DFT results

Q: What does optB88-vdW give for a neutral zinc-on-scandium antisite defect (ZnSc) in ScZnCrO4 (space group Imma) (28-atom cell) (remark: doubtful)?
A: The M_tot per cell is 0.111 μ_B and the largest on-site spin moment is 2.535 μ_B.

Q: What does r²SCAN give for arsenic incorporated on the nitrogen sublattice (As_N) (site 3 of 3) in Ti4VC2N3 (space group R3m) (1 in 12)?
A: The average DOS within approximately ±0.4 eV of the Fermi level is 0.368 states/eV per atom.

Task: estimate the r2SCAN+D3(BJ)-ATM result for ZrAuGa (space group F-43m).
Answer: orientationally averaged effective hole mass (harmonic average) 0.557 m_0

Task: estimate the HISS result for a neutral zirconium self-interstitial (Zr_i) in HfZrPd4In2 (space group P-6m2) (32-atom cell).
Answer: average DOS within approximately ±0.4 eV of the Fermi level 0.384 states/eV per atom

In experiments on undoped AgInS2 (chalcopyrite, I-42d), the band gap is 1.9 eV.
Task: estimate the HSE06 result for a neutral silver self-interstitial (Ag_i) in AgInS2 (space group R3m) (28-atom cell).
Answer: computed largest energy gap near the Fermi level 1.367 eV and computed E_gap (HOMO-LUMO) 0.000 eV

Q: What does PET-OMat-S (machine-learned potential) give for LaAg2Zn (space group R-3m)?
A: The bulk modulus K is 59 GPa.

Q: What does LDA give for GeCSi6 (space group Cmm2)?
A: The average DOS within approximately ±0.4 eV of the Fermi level is 0.078 states/eV per atom.

Q: What does PET-OMat-S (machine-learned potential) give for Sr substituting for K in β-KP2SbSe6 (space group P21) (1 in 4)?
A: The substitution energy is -1.56 eV.

Q: What does r2SCAN+SOC give for Hf3ZnGa3 (space group C2/m)?
A: The average DOS within approximately ±0.4 eV of the Fermi level is 0.456 states/eV per atom.

Task: estimate the PET-OMat-S (machine-learned potential) result for the (10-10) surface of C14 CeOs2 (space group P63/mmc) (13.8 Å film).
Answer: surface energy γ 1.75 J/m2

Experiment gives AgAlS2 (I-42d) a band gap of 3.19 eV (the energy of the direct band-edge exciton, at 300 K, by thermoreflectance spectroscopy, on a single crystal).
Q: What does DSH give for cobalt incorporated on the silver sublattice (CoAg) in AgAlS2 (space group P3m1) (1 in 9)?
A: The computed largest energy gap near the Fermi level is 2.169 eV, the computed E_gap (HOMO-LUMO) is 2.169 eV, the M_tot per cell is 2 μ_B and the largest on-site spin moment is 1.980 μ_B.

Q: What does MACE-MPA-0 (machine-learned potential) give for the (100) surface of Ca2ScCu9 (space group C2/m) (4.1 Å film)?
A: The surface energy γ is 0.92 J/m2.

Q: What does r2SCAN+SOC give for lutetium incorporated on the scandium sublattice (LuSc) (next to 4 As and 2 Se) in Sc5As2Se2 (space group Cmce) (1 in 20)?
A: The average DOS within approximately ±0.4 eV of the Fermi level is 0.751 states/eV per atom.

Task: estimate the HSE06 result for a (110) surface slab of AgIn5 (about 9 Å thick, with Zn for the outermost In).
Answer: workfunction 3.99 eV

Q: What does PET-OMat-S (machine-learned potential) give for the (001) AuSnSb surface (space group P213) (6.6 Å film) (remark: doubtful: the cells may differ in a second way, such as a distortion that only some of them made, so their differences needn't come from the stated change)?
A: The surface energy γ is 0.44 J/m2.

Q: What does SOGGA11 give for zinc incorporated on the palladium sublattice (ZnPd) (site 1 of 2) in Co3PtPd2 (space group P3m1) (25% Zn)?
A: The average DOS within approximately ±0.4 eV of the Fermi level is 1.175 states/eV per atom, the spin polarization near EF is -61.14 %, the M_tot per cell is 11.93 μ_B and the largest on-site spin moment is 1.960 μ_B.

Experiment gives GeO2 (P42/mnm) an optical gap of 5.35 eV (rutile, direct-allowed transition).
Q: What does LDA give for rutile GeO2?
A: The computed largest energy gap near the Fermi level is 1.535 eV and the computed E_gap (HOMO-LUMO) is 1.535 eV.

Q: What does MACE-MPA-0 (machine-learned potential) give for Pd2PtNi5 (space group Cmmm)?
A: The speed of sound (shear waves, polycrystal) is 2.638 km/s and the Debye temperature derived from elastic moduli is 376.4 K.

Q: What does HSEsol give for a neutral Ge vacancy (site 2 of 3) in Ca2Pt3AuGe4 (space group P-4m2) (30-atom cell)?
A: The average DOS within approximately ±0.4 eV of the Fermi level is 0.342 states/eV per atom.

Task: estimate the GGA-PBEsol result for a (110) surface slab of MgMnAu2 (about 9 Å thick, with Cd for the outermost Mg).
Answer: nearest-neighbor distance averaged over all atoms 2.726 Å, z_max − z_min of the atomic positions 7.026 Å and nearest-neighbor distance between a substituted site and the rest of the film 2.832 Å

Task: estimate the HISS result for the (100) Fr2WOCl5 surface (space group I4mm) (10.7 Å film).
Answer: average DOS within approximately ±0.2 eV of the Fermi level 0.532 states/eV per atom

Q: What does HISS give for the (100) surface of SrRh2Sn2 (space group I4/mmm) (4.4 Å film)?
A: The workfunction is 4.05 eV.

Q: What does LDA give for the (001) ReAl12 surface (space group Im-3) (11.2 Å film)?
A: The average DOS within approximately ±0.2 eV of the Fermi level is 0.394 states/eV per atom.

Task: estimate the rVV10 result for a 2D sheet of BiInTe3 (space group P21/m) (1 layer).
Answer: orientationally averaged effective hole mass (harmonic average) 0.471 m_0